Computed values

cubic intermetallic PuRh3 [Pm-3m, no. 221], (111)-oriented surface, 9.1 Å thick film
functional: HSE03
remark: doubtful: it includes the strain energy of another functional's geometry
γ_surf: 1.36 J/m^2

orthorhombic Ta3MoAsP3 [Amm2, no. 38]
functional: r2SCAN
lattice parameter a: 3.297 Å
cell length b: 6.669 Å
length of lattice vector c: 11.53 Å

cristobalite-type GeO2 [P41212, no. 92]
functional: MACE-MPA-0 (machine-learned potential)
cell volume per atom: 16.1 Å³ per atom
measured: GeO2 (P42/mnm): volume = 9.20 Å³/atom (diffraction)

orthorhombic AlB2PAs2 [Imm2, no. 44], (100)-oriented surface, 7.0 Å thick film
functional: GW (G0W0@PBEsol)
calculated energy band gap: 1.48 eV

tetragonal ordered ScSe0.8S0.2 [I4/m, no. 87], (110)-oriented surface, 12.0 Å thick film
functional: HSE06
E_vac − E_F: 2.83 eV

monoclinic titanium copper silicide (Ti4CuSi4) [C2/m, no. 12], neutral Ti self-interstitial, calculated in a cell of 27 atoms
functional: mBEEF
density of electronic states g(E) within roughly 0.4 eV on either side of the Fermi level: 0.489 states/eV per atom

Ca2Mg2CuP3 [P63/mmc], neutral Ca-on-Mg antisite, 48-atom cell
functional: HSE06
calculated electronic gap between occupied and empty levels: 1.169 eV

monoclinic Hf3S4Te2 [C2/m, no. 12], 2D sheet, 2 layers thick
functional: rev-vdW-DF2
E_vac − E_F: 5.09 eV

Ga3Bi2SbSe6Te3 [P31m]
functional: r2SCAN-L
remark: doubtful: it includes the strain energy of another functional's geometry
E_form: -0.32 eV atom⁻¹

monoclinic Cd3Se2Te [Cc, no. 9]
functional: r2SCAN
cell volume per atom: 30.9 Å³ per atom

tetragonal intermetallic RhNi3Al4 [P4/mmm, no. 123], Ni-site Mn (site 1 of 2), 1 out of 12
functional: r2SCAN
density of electronic states g(E) within roughly 0.4 eV on either side of the Fermi level: 0.464 states/eV per atom

cubic intermetallic TaPtCuZn [F-43m, no. 216], (110)-oriented surface, 13.0 Å thick film
functional: r2SCAN+D3(BJ)-ATM+SOC
remark: doubtful: it includes the strain energy of another functional's geometry
γ_surf: 2.26 J/m^2

monoclinic intermetallic Ca3Cu2Al7 [C2/m, no. 12]
functional: PBEsol
remark: doubtful: it relaxed to a cell whose proportions differ from the given one's by over 8%
density of electronic states g(E) within roughly 0.4 eV on either side of the Fermi level: 0.386 states/eV per atom

rhombohedral potassium sodium bismuth bromide (KNa2BiBr6) [R3, no. 146], Na-site Zn (site 2 of 2), 1 out of 6
functional: r2SCAN+D4
ΔE_sub: 3.56 eV

monoclinic GdNbO4, Nb-site Ru, 1 out of 4
functional: SCAN+rVV10
highest spin moment of any atom: 6.831 Bohr magnetons

rhombohedral BiFeO3, Fe-site Zr, 1 out of 8
functional: r2SCAN+rVV10
ΔE_sub: -4.58 eV

orthorhombic Zn2NI [Pnma, no. 62]
functional: GW (G0W0@r2SCAN)
calculated width of the largest electronic gap close to E_F: 3.093 eV
calculated electronic gap between occupied and empty levels: 3.093 eV

trigonal intermetallic Ag2Cu5Al5 [P3m1, no. 156], Ag-site Ni (next to 9 Ag and 3 Cu), 1 out of 8
functional: MACE-MPA-0 (machine-learned potential)
ΔE_sub: 0.37 eV

cubic intermetallic Ta3Al [Pm-3n, no. 223], Ta-site Zr, 1 out of 24
functional: SCAN+rVV10
remark: doubtful: it includes the strain energy of another functional's geometry
ΔE_sub: 0.20 eV

L1₂-ordered Pd3Ag
functional: BEEF-vdW
density of electronic states g(E) within roughly 0.2 eV on either side of the Fermi level: 1.042 states/eV per atom

orthorhombic intermetallic ZrPt4Pd [Cmcm, no. 63], (010)-oriented surface, 5.9 Å thick film
functional: EAM (force field)
γ_surf: 1.75 J/m^2

AuBiAs [P213], (001) surface, 6.6 Å film
functional: PBEsol+D3(BJ)
calculated energy band gap: 0.20 eV

cubic intermetallic TiNbWAl [F-43m, no. 216], neutral W antisite on the Nb site, calculated in a cell of 32 atoms
functional: LDA
density of electronic states g(E) within roughly 0.4 eV on either side of the Fermi level: 0.796 states/eV per atom

hexagonal intermetallic Pd3Ni7 [P-6m2, no. 187]
functional: LDA
density of electronic states g(E) within roughly 0.4 eV on either side of the Fermi level: 1.627 states/eV per atom
spin polarization near the Fermi level: -58.74 %
highest spin moment of any atom: 0.761 Bohr magnetons